1. VOF (space group Pmmn): LDA computed energy band gap 0.00 eV
2. chalcopyrite AgAlS2 (space group I-42d), (110) surface, 4.0 Å film: PBEsol computed energy band gap 2.68 eV [experimental value: bulk AgAlS2 (chalcopyrite, I-42d): band gap = 3.13 eV]
3. orthorhombic Pb₄SSe₂Te (space group Pmmm): PBEsol computed energy band gap 0.00 eV
4. orthorhombic In₂SeS (100) (space group Pmn2₁), film 4.1 angstroms in thickness: HSE06@PBE computed energy band gap 1.75 eV
5. tetragonal ZrGeO₄ (100) (space group I4̄m2), film 3.8 angstroms in thickness: HSE06 computed energy band gap 4.97 eV
6. WMoSTe2Se (space group Pmn21): HSE06 computed energy band gap 1.03 eV
7. tetragonal BaMoS₄ (001) (space group I4₁/a), film 8.1 angstroms in thickness: HSE06@PBE computed energy band gap 2.40 eV
8. tetragonal Zn₈Se₃STe₄ (space group I4̄m2): PBEsol computed energy band gap 0.88 eV
9. MgZnSi2P3N (space group P1): PBE computed energy band gap 1.43 eV
10. tetragonal AlBAs₂ (space group P4̄m2): HSE03 computed energy band gap 1.17 eV
11. B20 CoSi (space group P213), (001) surface, 6.6 Å film: PBE+D2 computed energy band gap 0.00 eV
12. zinc-blende CdO (110), film 9.0 angstroms in thickness: PBE computed energy band gap 0.52 eV [experimental value: bulk CdO (Fm-3m): optical gap = 2.3 eV]
13. CaBe2As2 (space group C2/m): HSE06@PBE computed energy band gap 1.36 eV
14. Co3Ga (space group P63/mmc), (0001) surface, 6.1 Å film: PBEsol computed energy band gap 0.00 eV
15. cubic Li₃Sb (space group Fm3̄m): HSEsol computed energy band gap 1.26 eV [experimental value: band gap = 1.25 eV (β)]
16. Ti2CN (space group P4/mmm), (110) surface, 10.7 Å film: optB88-vdW computed energy band gap 0.00 eV
17. orthorhombic In₅P₄As (100) (space group Imm2), film 8.5 angstroms in thickness: PBE0@PBE computed energy band gap 2.29 eV
18. α-Fe (111), film 4.8 angstroms in thickness: PBEsol computed energy band gap 0.00 eV [experimental value: bulk Fe (Im-3m): band gap = 0 eV (a metal, no gap)]
19. orthorhombic In₃Al₂As₂Sb₃ (space group Imm2): PBE computed energy band gap 0.00 eV
20. SnBi (space group I-4m2), (100) surface, 18.6 Å film: LDA computed energy band gap 0.00 eV
21. Mg2ZnO3 (space group P-3m1): HSE06 computed energy band gap 4.90 eV
22. orthorhombic HInO₂ (space group Pmn2₁): HSE06@PBE computed energy band gap 3.64 eV [experimental value: optical gap = 3.7 eV (at an unstated temperature, by diffuse reflectance, on a powder)]
23. rock-salt HfN (110), film 11.3 angstroms in thickness: LDA computed energy band gap 0.00 eV [experimental value: bulk HfN (Fm-3m): band gap = 0 eV (a metal, no gap)]
24. monoclinic Be₂Br₃Cl (space group Cm): HSE06@PBE computed energy band gap 6.71 eV
25. 3R-MoSe₂, free-standing 2D crystal, 3L: HSE06@PBE computed energy band gap 1.38 eV [experimental value: MoSe2 (3-layer polytype, R3m): optical gap = 1.51 eV (nanostructure, 2 layers, photoluminescence)]
26. monoclinic Mg₃In₂SiO₈ (space group Cm): LDA computed energy band gap 2.15 eV
27. zinc-blende AlN (110), film 6.2 angstroms in thickness: HSE06@PBE computed energy band gap 3.78 eV [experimental value: bulk AlN (zincblende, F-43m): band gap = 5.34 eV]
28. TiVO4 (space group Cmmm), (100) surface, 9.7 Å film: PBE computed energy band gap 0.00 eV
29. monoclinic Sn₃Te₂ (010) (space group P2₁/m), film 6.0 angstroms in thickness: PBEsol computed energy band gap 0.18 eV
30. In2O3 (space group Pbcn), (100) surface, 11.9 Å film: vdW-DF-C09 computed energy band gap 0.99 eV [experimental value: bulk In2O3 (cubic bixbyite, Ia-3): band gap = 2.9 eV]
31. Al2Ga6Te3Se3S2 (space group Pm): HSE06@PBE computed energy band gap 1.57 eV
32. rhombohedral Rh₂O₃ (0001) (space group R3̄c), film 9.2 angstroms in thickness: PBE0@PBE computed energy band gap 2.39 eV [experimental value: bulk Rh2O3 (Rh2O3-I, corundum, R-3c): optical gap = 1.22 eV (indirect, weak transition near 830 nm, reflectance)]